[PBE] GaBBi2 (P3m1): density of states within about 0.2 eV of the Fermi level = 0.235 states/eV per atom, mean Fermi velocity = 4.173 10⁵ m/s
[PW91] Ni4SiGe3 (Pm, No. 6): density of states within about 0.2 eV of the Fermi level = 0.297 states/eV per atom
[LDA] NbPt2Se6 (C2/m, No. 12): density of states within about 0.2 eV of the Fermi level = 0.622 states/eV per atom
[rev-vdW-DF2] CrPC (R-3m), at 2 GPa: density of states within about 0.2 eV of the Fermi level = 0.668 states/eV per atom
[PBE] IrPtGeSi (Pm), +1.2% biaxial strain in the (001) plane: density of states within about 0.2 eV of the Fermi level = 0.156 states/eV per atom, energy relative to the unstrained cell = 4.116 meV/atom, mean in-plane stress, positive in tension = 3.507 GPa
[WC] 1T-PdTe2, -1% (0001) biaxial strain: density of states within about 0.2 eV of the Fermi level = 0.480 states/eV per atom
[PBEsol] ZrMoN2 (P-6m2, No. 187), at 7.5 GPa: density of states within about 0.2 eV of the Fermi level = 0.532 states/eV per atom, mean Fermi velocity = 2.725 10⁵ m/s
[r²SCAN] CaCuP (P6_3/mmc, No. 194), ε_[0001] = +3%, uniaxial: density of states within about 0.2 eV of the Fermi level = 0.142 states/eV per atom, energy relative to the unstrained cell = 4.943 meV/atom, uniaxial stress, positive in tension = 2.852 GPa
[rSCAN] PtVSi (P63/mmc): density of states within about 0.2 eV of the Fermi level = 0.594 states/eV per atom, spin polarisation near the Fermi level = 40.59 %, largest spin moment on one atom = 2.044 μB
[r2SCAN+D3(BJ)] TiSnSe4 (P2/m, No. 10), -3% (100) biaxial strain: density of states within about 0.2 eV of the Fermi level = 0.200 states/eV per atom, energy relative to the unstrained cell = 15.63 meV/atom, mean in-plane stress, positive in tension = -3.693 GPa
[PBE+D3(BJ)] Zr2SSeTe2 (P3m1, No. 156), ε_[1-100] = +1%, uniaxial (remark: doubtful): density of states within about 0.2 eV of the Fermi level = 0.203 states/eV per atom
[PBEsol] Mo2Ru3Ag3 (Amm2), +3.6% shear strain between [001] and [010]: density of states within about 0.2 eV of the Fermi level = 0.676 states/eV per atom, energy relative to the unstrained cell = 4.902 meV/atom, shear stress = 2.890 GPa
[PBEsol] GaAlNP (Pmm2, No. 25), ε_[100] = +1.5%, uniaxial (remark: doubtful): density of states within about 0.2 eV of the Fermi level = 0.036 states/eV per atom
[WC] rock-salt InN (remark: doubtful): density of states within about 0.2 eV of the Fermi level = 0.009 states/eV per atom
[PBEsol] Ti2SiGe (P-6m2, No. 187), +2% (11-20) biaxial strain (remark: doubtful): density of states within about 0.2 eV of the Fermi level = 0.579 states/eV per atom
[r²SCAN] Y3ScCu4 (Im-3m, No. 229): density of states within about 0.2 eV of the Fermi level = 0.601 states/eV per atom
[rSCAN] IrPdGe (P6_3/mmc, No. 194), lattice parameters set to IrNiGe values: density of states within about 0.2 eV of the Fermi level = 0.436 states/eV per atom
[PBE] BaCaNb2O6 (P4/mmm, No. 123): density of states within about 0.2 eV of the Fermi level = 0.261 states/eV per atom
[PBEsol] rock-salt NbC (Fm-3m): density of states within about 0.2 eV of the Fermi level = 0.360 states/eV per atom, mean Fermi velocity = 8.202 10⁵ m/s, shear modulus (Hill average) = 222.4 GPa, Young's modulus (Hill average) = 542.3 GPa, elastic constant C11 = 721.8 GPa, elastic constant C12 = 121.9 GPa [measured: shear modulus 167 GPa (average shear modulus), Young's modulus 580 GPa, C11 620 GPa (rock salt, single crystal), C12 200 GPa (rock salt, single crystal)]
[RPBE] ZrTi2N2O (I4mm, No. 107), +1.5% (100) biaxial strain: density of states within about 0.2 eV of the Fermi level = 0.517 states/eV per atom, energy relative to the unstrained cell = 5.203 meV/atom, mean in-plane stress, positive in tension = 5.030 GPa
[PBEsol] hcp Ni: density of states within about 0.2 eV of the Fermi level = 1.987 states/eV per atom, spin polarisation near the Fermi level = -82.92 %, largest spin moment on one atom = 0.643 μB [measured: Ni (Fm-3m): ordered moment 0.6 μB (for Ni, reduced to saturation at 0 K)]
[PBE] TaNbP2 (P3m1, No. 156) (remark: doubtful): density of states within about 0.2 eV of the Fermi level = 0.411 states/eV per atom
[PBE+SOC] NaZnSb (P4/nmm, No. 129): density of states within about 0.2 eV of the Fermi level = 0.070 states/eV per atom
[PBE+D3(BJ)] MoReS4 (P-6m2): density of states within about 0.2 eV of the Fermi level = 0.565 states/eV per atom
[LAK] PbIn (R-3m, No. 166): density of states within about 0.2 eV of the Fermi level = 0.465 states/eV per atom, mean Fermi velocity = 11.27 10⁵ m/s
[revTPSS] Pt2Ni2SiGe3 (Pm): density of states within about 0.2 eV of the Fermi level = 0.335 states/eV per atom
[LDA] rock-salt TiN (Fm-3m, No. 225), ε_[001] = +0.5%, uniaxial: density of states within about 0.2 eV of the Fermi level = 0.399 states/eV per atom, mean Fermi velocity = 7.337 10⁵ m/s, energy relative to the unstrained cell = 0.466 meV/atom, uniaxial stress, positive in tension = 2.944 GPa
[LAK] HgPbO3 (R32, No. 155) (remark: doubtful): density of states within about 0.2 eV of the Fermi level = 0.081 states/eV per atom
[LDA] CdI2-type PtSe2: density of states within about 0.2 eV of the Fermi level = 0.265 states/eV per atom, mean Fermi velocity = 4.834 10⁵ m/s
[LDA] RuCoNiSi6 (P3m1), +1.5% biaxial strain in the (0001) plane, other dimensions held: density of states within about 0.2 eV of the Fermi level = 0.354 states/eV per atom
[PBEsol] Pt2Ni2GeSi3 (Pm), +2% uniaxial strain along [100], other dimensions held: density of states within about 0.2 eV of the Fermi level = 0.260 states/eV per atom, energy relative to the unstrained cell = 4.375 meV/atom, uniaxial stress, positive in tension = 5.490 GPa
[LDA] Fe3Co (Cmmm, No. 65), ε_[010] = -1.5%, uniaxial: density of states within about 0.2 eV of the Fermi level = 0.881 states/eV per atom, mean Fermi velocity = 3.151 10⁵ m/s, spin polarisation near the Fermi level = -16.05 %, largest spin moment on one atom = 2.471 μB